DFT results

Within PBEsol+D3, RbAlSe2O8 in P-3m1 (at 4 GPa) is found to have a calculated E$_{gap}$ of 2.9 eV. Within DFT (PBEsol), Ti$_{2}$Ni$_{4}$AlGa intermetallic in P4/mmm is found to have a calculated E$_{gap}$ of 0.0 eV. Within DFT-LDA, nitronium nitrate (nitric anhydride) in P6$_{3}$/mmc (at p = 0.5 GPa) is found to have a calculated E$_{gap}$ of 0.7 eV. Within rev-vdW-DF2, lutetium scandium germanide (Lu$_{3}$ScGe$_{4}$) in Cm (biaxial ε$_{∥}$ = +2%, (010) plane) is found to have a calculated E$_{gap}$ of 0.0 eV. HfCuSi in P63/mmc was studied in HSE06 hybrid DFT, where its calculated E$_{gap}$ equals 0.0 eV. Within HISS, Mn$_{4}$Co$_{8}$ZnIn$_{3}$ intermetallic in Pm-3m is found to have a calculated E$_{gap}$ of 0.0 eV. BaGe$_{7}$P$_{12}$ in R-3 (biaxial ε$_{∥}$ = -2%, (0001) plane) was studied in r2SCAN meta-GGA, where its calculated E$_{gap}$ equals 1.3 eV. In experiments on unstrained BaGe7P12 (R-3), the band gap is 1.6 eV (powder, diffuse reflectance). Within HSE12s, Mn2B3 in Cmcm (no spin) is found to have a calculated E$_{gap}$ of 0.0 eV. Within BLYP, BaSrNiSbO$_{6}$ in F-43m is found to have a calculated E$_{gap}$ of 0.0 eV. CaGaAsO in P63mc (+1.5% shear strain between [0001] and [1-100]) was studied in HISS, where its calculated E$_{gap}$ equals 2.8 eV. chromium germanide (Cr$_{3}$Ge) in Pm-3n was studied in PBEsol+DMFT, where its calculated E$_{gap}$ equals 0.0 eV. In experiments on it, the band gap is 0 eV (A15, a metal, no gap). C$_{4}$H$_{5}$BrN$_{2}$O in P-1 (at p = 1 GPa) was studied in r2SCAN+D4, where its calculated E$_{gap}$ equals 4.0 eV. Ag3Ge in Pm-3m was studied in r2SCAN+rVV10, where its calculated E$_{gap}$ equals 0.0 eV. Within HSEsol+SOC, Hf3Se2Te4 in P-3m1 is found to have a calculated E$_{gap}$ of 0.0 eV. KCoC$_{4}$O$_{4}$ in I-4 was studied in DD-PBE0, where its calculated E$_{gap}$ equals 6.6 eV. Ta$_{2}$OsIr$_{2}$NiZn$_{2}$ in C222 (C222 ordering) was studied in r2SCAN meta-GGA, where its calculated E$_{gap}$ equals 0.0 eV.